Computed values

PBE gives ordered In0.5Al0.5N in P3m1 a lattice constant a of 3.347 Å, a lattice constant c of 16.41 Å, a density of 5.313 g/cm³, a mean distance to the nearest neighbour of 1.992 Å, a shortest distance from Al to its first shell of neighbours of 1.883 Å and a longest distance from Al to its first shell of neighbours of 2.007 Å.
PBEsol gives AlBNP in Cm a lattice constant a of 12.34 Å, a lattice constant b of 3.074 Å, a lattice constant c of 5.069 Å, a density of 2.906 g/cm³, a mean distance to the nearest neighbour of 1.788 Å and a β of the conventional cell of 100.2 °.
r2SCAN gives KNaNiF4 in Fmm2 (-1% biaxial strain in the (110) plane) a lattice constant a of 5.517 Å, a lattice constant b of 5.624 Å, a lattice constant c of 12.28 Å, a density of 3.431 g/cm³, a mean distance to the nearest neighbour of 2.090 Å and a shortest distance from K to its first shell of neighbours of 2.421 Å.
PBE gives AuAlAsI in R3m (+0.8% biaxial strain in the (0001) plane) a lattice constant a of 4.214 Å, a lattice constant c of 22.42 Å, a density of 6.150 g/cm³, a mean distance to the nearest neighbour of 2.512 Å, a shortest distance from Au to its first shell of neighbours of 2.417 Å and a longest distance from Au to its first shell of neighbours of 2.417 Å.
PBE+D3(BJ) predicts that TaWS4 in P-6m2 (-1% biaxial strain in the (0001) plane) has a lattice constant a of 3.194 Å, a lattice constant c of 12.06 Å, a density of 7.684 g/cm³, a mean distance to the nearest neighbour of 2.429 Å, a shortest distance from S to its first shell of neighbours of 2.414 Å and a longest distance from S to its first shell of neighbours of 2.443 Å.
PBEsol gives Zn6S2Se3Te in Cm (-1.2% uniaxial strain along [010]) a lattice constant a of 13.18 Å, a lattice constant b of 3.930 Å, a lattice constant c of 11.28 Å, a density of 5.158 g/cm³, a mean distance to the nearest neighbour of 2.386 Å and a shortest distance from S to its first shell of neighbours of 2.320 Å.
PBE predicts that Rb2Li2TeSe3 in P3m1 (at 0.5 GPa) has a lattice constant a of 5.026 Å, a lattice constant c of 11.62 Å, a density of 3.588 g/cm³, a mean distance to the nearest neighbour of 2.893 Å and a mean distance from the Rb site to its 6 nearest neighbours of 3.325 Å.
r2SCAN gives YAgGe in P-62m a lattice constant a of 7.139 Å, a lattice constant c of 4.209 Å, a density of 7.226 g/cm³, a mean distance to the nearest neighbour of 2.807 Å, a shortest distance from Ge to its first shell of neighbours of 2.724 Å and a longest distance from Ge to its first shell of neighbours of 3.007 Å.
PBE gives Ta3WC2N2 in Cm (+2.4% biaxial strain in the (100) plane) a lattice constant a of 12.58 Å, a lattice constant b of 3.042 Å, a lattice constant c of 5.272 Å, a density of 14.10 g/cm³, a mean distance to the nearest neighbour of 2.243 Å and a shortest distance from C to its first shell of neighbours of 2.222 Å.
PBEsol gives IrCu5 in R-3m (at 3 GPa) a lattice constant a of 4.275 Å, a lattice constant c of 14.45 Å, a density of 11.10 g/cm³, a mean distance to the nearest neighbour of 2.366 Å, a shortest distance from Cu to its first shell of neighbours of 2.329 Å and a longest distance from Cu to its first shell of neighbours of 2.529 Å.
r2SCAN predicts that Na2TaNbO6 in R3 has a lattice constant a of 5.481 Å, a lattice constant c of 13.70 Å, a density of 5.813 g/cm³, a mean distance to the nearest neighbour of 2.006 Å and a longest distance from Na to its first shell of neighbours of 2.550 Å.
PBE gives LuCoB4 in Pbam a lattice constant a of 5.836 Å, a lattice constant b of 11.30 Å and a lattice constant c of 3.318 Å.
rev-vdW-DF2 predicts that SnGeS4 in P-3m1 has a lattice constant a of 3.563 Å, a lattice constant c of 11.68 Å, a density of 4.135 g/cm³, a mean distance to the nearest neighbour of 2.515 Å, a shortest distance from S to its first shell of neighbours of 2.470 Å and a longest distance from S to its first shell of neighbours of 2.561 Å.
PBE+U predicts that Pb2CoV2O8 in P21/m has a lattice constant a of 7.596 Å, a lattice constant b of 6.424 Å, a lattice constant c of 8.986 Å and a β of the conventional cell of 112.5 °.
PBE gives TaNbO5 in Pmm2 a lattice constant a of 3.860 Å, a lattice constant b of 7.455 Å, a lattice constant c of 6.221 Å, a density of 6.565 g/cm³ and a mean distance to the nearest neighbour of 1.940 Å.
PBEsol predicts that FeCd13 in C2/m (-1.5% uniaxial strain along [010]) has a lattice constant a of 11.89 Å, a lattice constant b of 8.287 Å, a lattice constant c of 5.766 Å, a density of 9.054 g/cm³, a mean distance to the nearest neighbour of 2.861 Å and a shortest distance from Cd to its first shell of neighbours of 2.835 Å.
PBE predicts that MnFe3 in C2/m (remark: doubtful) has a lattice constant a of 8.328 Å, a lattice constant b of 2.485 Å, a lattice constant c of 4.370 Å, a density of 8.284 g/cm³, a mean distance to the nearest neighbour of 2.485 Å and a β of the conventional cell of 99.51 °.
PBEsol gives geikielite (MgTiO3) in R-3 (at 6 GPa) a lattice constant a of 5.007 Å, a lattice constant c of 13.66 Å, a density of 4.036 g/cm³, a mean distance to the nearest neighbour of 1.887 Å, a shortest distance from Ti to its first shell of neighbours of 1.854 Å and a longest distance from Ti to its first shell of neighbours of 2.075 Å. Measurements on MgTiO3 (R-3) at ambient pressure find a density of 3.91 g/cm³ (298 K). Measurements on MgTiO3 (ilmenite, R-3) at ambient pressure find a = 5.054, c = 13.898 Å (ceramic, hexagonal setting, X-ray diffraction).
PBE+D3(BJ) gives ScVAs3I3 in Pm (+1.2% biaxial strain in the (001) plane) a lattice constant a of 5.674 Å, a lattice constant b of 3.776 Å, a lattice constant c of 10.83 Å, a density of 5.185 g/cm³, a mean distance to the nearest neighbour of 2.633 Å and a shortest distance from V to its first shell of neighbours of 2.592 Å.
PBE+U predicts that Gd6Rh4Te15 in C2/m has a lattice constant a of 29.16 Å, a lattice constant b of 4.166 Å, a lattice constant c of 11.79 Å and a β of the conventional cell of 97.30 °.
rVV10 gives h-BN a lattice constant a of 2.516 Å, a density of 2.266 g/cm³ and a mean distance to the nearest neighbour of 1.452 Å. As measured, it has a = 2.504, c = 6.66 Å (hexagonal (h-BN)) and a density of 2.25 g/cm³ (hexagonal, theoretical).
PBEsol gives Ag2NiSn in Pm a lattice constant a of 5.194 Å, a lattice constant b of 4.446 Å, a lattice constant c of 5.652 Å, a density of 10.00 g/cm³, a mean distance to the nearest neighbour of 2.688 Å and a β of the conventional cell of 90.30 °.
PBEsol gives RuCoNiSi6 in Imm2 (at 4 GPa) a lattice constant a of 3.756 Å, a lattice constant b of 5.527 Å, a lattice constant c of 11.42 Å, a density of 5.427 g/cm³, a mean distance to the nearest neighbour of 2.308 Å and a shortest distance from Ni to its first shell of neighbours of 2.314 Å.
r2SCAN+rVV10 predicts that SnGeSeTe in Pmc21 (+2% biaxial strain in the (100) plane) has a lattice constant a of 4.091 Å, a lattice constant b of 4.670 Å, a lattice constant c of 12.03 Å, a density of 5.750 g/cm³, a mean distance to the nearest neighbour of 2.649 Å and a shortest distance from Se to its first shell of neighbours of 2.525 Å.
PBE predicts that Li4AgBr5 in I4/mmm (at 1 GPa) has a lattice constant a of 3.934 Å, a lattice constant c of 27.77 Å, a density of 4.135 g/cm³, a mean distance to the nearest neighbour of 2.702 Å, a shortest distance from Br to its first shell of neighbours of 2.676 Å and a longest distance from Br to its first shell of neighbours of 2.928 Å.
PBEsol predicts that 4H-SiC (-0.8% uniaxial strain along [0001]) has a lattice constant a of 3.082 Å, a lattice constant c of 10.00 Å, a density of 3.237 g/cm³, a mean distance to the nearest neighbour of 1.882 Å, a shortest distance from C to its first shell of neighbours of 1.880 Å and a longest distance from C to its first shell of neighbours of 1.885 Å. Experiment gives unstrained SiC (4-layer polytype, P63mc) a density of 3.2 g/cm³ (ceramic, sintered, mixed 4H/6H, powder with 1.69 wt% O). Experiment gives unstrained SiC (4H, P63mc) a = 3.079, c = 10.073 Å.
PBEsol predicts that Sr3HfTi2O9 in P4/mmm (at 5 GPa) has a lattice constant a of 3.946 Å, a lattice constant c of 11.74 Å, a density of 6.186 g/cm³, a mean distance to the nearest neighbour of 2.102 Å, a shortest distance from O to its first shell of neighbours of 1.901 Å and a longest distance from O to its first shell of neighbours of 2.056 Å.
PBEsol predicts that ordered Sn0.5Ge0.5N in I-42d has a lattice constant a of 5.551 Å, a lattice constant c of 7.356 Å, a density of 6.427 g/cm³ and a mean distance to the nearest neighbour of 2.038 Å.
r2SCAN predicts that WMo2N3 in P63/mmc (at 7.5 GPa) has a lattice constant a of 2.829 Å, a lattice constant c of 17.06 Å, a density of 11.73 g/cm³, a mean distance to the nearest neighbour of 2.159 Å, a shortest distance from N to its first shell of neighbours of 2.159 Å and a longest distance from N to its first shell of neighbours of 2.180 Å.
PBE+D3(BJ) predicts that Bi4Sb2Te9 in C2/m has a lattice constant a of 20.29 Å, a lattice constant b of 4.347 Å, a lattice constant c of 14.21 Å, a density of 7.486 g/cm³, a mean distance to the nearest neighbour of 3.065 Å and a β of the conventional cell of 127.9 °.
PBE predicts that Cs3CoGe4 in Pmmn has a lattice constant a of 7.552 Å, a lattice constant b of 13.93 Å and a lattice constant c of 5.529 Å.
PBE+D3(BJ) predicts that 3R-NbSe2 in R3m has a lattice constant a of 3.422 Å, a lattice constant c of 18.62 Å, a density of 6.618 g/cm³ and a mean distance to the nearest neighbour of 2.593 Å. Measurements on it find a = 3.45, c = 18.88 Å (3R, phase reported at Nb excess x about 0.11). Measurements on NbSe2 (hexagonal, P63/mmc) find a density of 6.3 g/cm³ (298 K).